First-principles data

formula	space group	case	expt.	theory	remark	maximum zone-center phonon frequency (no LO-TO splitting) [cm⁻¹]
trigonal CdSnSeO6	P312	-	-	DFT-LDA	without LO-TO splitting	667
tetragonal Ta3Pt4	I4/mmm	-	-	HSE	without LO-TO splitting	192
rhombohedral Y6BiO12	R-3	-2.4% uniaxial strain along [0001]	-	GGA-PBEsol	without LO-TO splitting	631
monoclinic AuAg2	C2/m	-0.75% biaxial strain in the (001) plane	-	GGA-PBEsol	without LO-TO splitting	173
rhombohedral BiCu2Sn4	R-3m	-	-	GGA-PBEsol	without LO-TO splitting	161
monoclinic ScVO4	P2/c	at 3 GPa	ScVO4 (I41/a) at ambient pressure: highest zone-centre phonon 826.1 cm⁻¹ (powder, Raman)	GGA-PBEsol	without LO-TO splitting	856
trigonal In5AlAs6	P3m1	-2.25% uniaxial strain along [1-100]	-	PET-MAD-S 1.6+D3(BJ) (machine-learned potential)	without LO-TO splitting	371
triclinic SbBr3	P-1	at 1 GPa	-	SevenNet-l3i5+D3(BJ) (machine-learned potential)	without LO-TO splitting	179
monoclinic ScGaO3	C2/m	-	-	GGA-PBEsol	without LO-TO splitting	684
tetragonal Al4BP5	I-4m2	-	-	PET-MAD-S 1.6 (machine-learned potential)	without LO-TO splitting	641
Sn2S3	R-3m	-	-	DFT-LDA	without LO-TO splitting	294
delafossite PdCoO2	R-3m	-	highest zone-centre phonon 730 cm⁻¹ (delafossite, single crystal)	vdW-DF2	without LO-TO splitting	627
orthorhombic Eu2Rh4AsP3	Amm2	-	-	PET-OMat-S (machine-learned potential)	without LO-TO splitting	323
orthorhombic Ti2CuAl	Pmmm	-	-	GGA-PBEsol	without LO-TO splitting	344
tetragonal Zn4SnSiO8	I-4	-	-	r2SCAN+D3(BJ)-ATM	without LO-TO splitting	874
tetragonal TaAg2In	P4mm	-	-	GGA-PBEsol	without LO-TO splitting	178